DFT results

* Sr2Pt2Cd [Immm]: r²SCAN unit-cell parameter a 4.547 Å, b lattice parameter 5.995 Å, cell length c 9.168 Å, mass per unit volume 9.007 g/cc, mean nearest-neighbour (NN) spacing 2.925 Å, d_min(Pt–first shell) 2.711 Å [measured: a = 4.56, b = 5.935, c = 9.187 Å (293 K, diffraction, on the paper's own axes)]
* TiTaAl4 [Imma], -1.5% uniaxial strain along [010]: GGA-PBEsol unit-cell parameter a 3.947 Å, b lattice parameter 3.874 Å, cell length c 24.47 Å, mass per unit volume 5.979 g/cc, mean nearest-neighbour (NN) spacing 2.702 Å, d_min(Al–first shell) 2.689 Å
* L12 Pt3Zn: GGA-PBEsol unit-cell parameter a 3.875 Å, mass per unit volume 18.56 g/cc, mean nearest-neighbour (NN) spacing 2.740 Å [measured: a = 3.893 Å (L1_2, below about 800 C)]
* Nb2SiC [P4/mmm], +1% biaxial strain in the (001) plane: GGA-PBE unit-cell parameter a 3.454 Å, cell length c 4.830 Å, mass per unit volume 6.508 g/cc, mean nearest-neighbour (NN) spacing 2.415 Å, d_min(Nb–first shell) 2.415 Å, largest Nb–ligand distance in the first coordination shell 2.443 Å
* Cu2PbNP [P4/mmm], at 6 GPa: GGA-PBE unit-cell parameter a 3.856 Å, cell length c 5.154 Å, mass per unit volume 8.217 g/cc, mean nearest-neighbour (NN) spacing 2.218 Å, d_min(Cu–first shell) 1.928 Å, largest Cu–ligand distance in the first coordination shell 1.928 Å
* Mn20Al3B6 [Fm-3m]: GGA-PBE unit-cell parameter a 10.60 Å
* ordered In0.5Ga0.5N [Cm]: GGA-PBEsol unit-cell parameter a 5.822 Å, b lattice parameter 10.07 Å, cell length c 5.429 Å, mass per unit volume 6.650 g/cc, mean nearest-neighbour (NN) spacing 1.996 Å, conventional unit cell angle β 90.00 degrees
* ReWS2Se2 [P-6m2], -1% uniaxial strain along [1-100]: PBE+D3(BJ) unit-cell parameter a 3.130 Å, cell length c 12.66 Å, mass per unit volume 9.104 g/cc, mean nearest-neighbour (NN) spacing 2.467 Å, d_min(W–first shell) 2.403 Å, largest W–ligand distance in the first coordination shell 2.409 Å
* K2AgSbBr6 [Fm-3m], at 1 GPa: r²SCAN unit-cell parameter a 11.00 Å, mass per unit volume 3.929 g/cc, mean nearest-neighbour (NN) spacing 2.970 Å, d_min(Ag–first shell) 2.738 Å, largest Ag–ligand distance in the first coordination shell 2.738 Å, volume change -3.426 %
* TlGaTi2S6 [Pmm2], -1.6% biaxial strain in the (001) plane: GGA-PBEsol unit-cell parameter a 4.707 Å
* NiAl7 [P-6m2], +2.25% biaxial strain in the (0001) plane: GGA-PBEsol unit-cell parameter a 2.894 Å, cell length c 17.34 Å, mass per unit volume 3.269 g/cc, mean nearest-neighbour (NN) spacing 2.690 Å, d_min(Al–first shell) 2.444 Å, largest Al–ligand distance in the first coordination shell 2.894 Å
* GeSi4C [Imm2], +2% uniaxial strain along [001]: LDA unit-cell parameter a 3.544 Å, b lattice parameter 3.609 Å, cell length c 15.78 Å, mass per unit volume 3.240 g/cc, mean nearest-neighbour (NN) spacing 2.172 Å, d_min(Ge–first shell) 2.115 Å